Computed values

With DFT-r2SCAN, we obtain for Zn2V3O8 in P31c a largest on-site spin moment of 1.010 μB.
Calculations on SrAl2SnO6 in P-3m1 with MACE-MPA-0 (machine-learned potential) yield a formation enthalpy of -2.51 eV/atom.
With DFT-PBEsol, we obtain for EuCdZnP2 in P3m1 (+1.5% isotropic strain within the (11-20) plane) a largest on-site spin moment of 6.562 μB, a total energy per atom referenced to zero strain of 3.487 meV/atom and an average in-plane stress (tensile positive) of 1.885 GPa.
With DFT (LDA), we obtain for Ge2Sc2Te5 in P-3m1 (-1.2% biaxial strain in the (0001) plane) a V/N of 26.7 Å³ per atom.
With MACE-MPA-0 (machine-learned potential), we obtain for zirconia in P42/nmc (+1.5% isotropic strain within the (001) plane) a V/N of 12.0 Å³ per atom. When unstrained ZrO2 (P42/nmc) is measured, the volume is 11.13 Å³/atom (diffraction).
Calculations on Ba3ZrHf2O9 in P4/mmm with DFT-r2SCAN (remark: doubtful) yield a hole conductivity effective mass (directional harmonic mean) of 1.259 m_0.
Calculations on W3MoSe8 in Imm2 (biaxially strained by -4.5% in the (010) plane, cell otherwise fixed) with PBE+D3(BJ) yield a mean NN distance of 2.507 Å, a shortest Mo nearest-neighbour distance of 2.502 Å and a longest center-to-vertex distance in the Mo coordination polyhedron of 2.504 Å.
With MS2, we obtain for bismuth oxyselenide in I4/mmm (uniaxial strain ∥ [001]: +4.5%) (remark: without LO-TO splitting) a maximum zone-center phonon frequency (no LO-TO splitting) of 447 cm-1.
With DFT-r2SCAN, we obtain for Mg3Zn3S5Se in P3m1 (uniaxial strain ∥ [11-20]: -2.25%) a unit-cell parameter a of 3.941 Å, a cell length c of 19.39 Å, a D_calc of 3.291 g/cm^3, a mean NN distance of 2.380 Å, a shortest S nearest-neighbour distance of 2.329 Å and a longest center-to-vertex distance in the S coordination polyhedron of 2.450 Å.
With PBE0@PBE, we obtain for cesium hexafluorobromate in R-3 (uniaxial strain ∥ [0001]: -0.75%) a theoretical E_g^dir of 6.137 eV.
Calculations on Pt2HgTe3 in P-3m1 (-3% isotropic strain within the (0001) plane) with DFT-PBEsol yield a D(E) averaged from about 0.4 eV below to about 0.4 eV above E_F of 0.247 states/eV per atom, a total energy per atom referenced to zero strain of 14.97 meV/atom and an average in-plane stress (tensile positive) of -3.404 GPa.
Calculations on Ge4SSe3 in Pm (-3% isotropic strain within the (001) plane) with rev-vdW-DF2 yield a V/N of 21.8 Å³ per atom.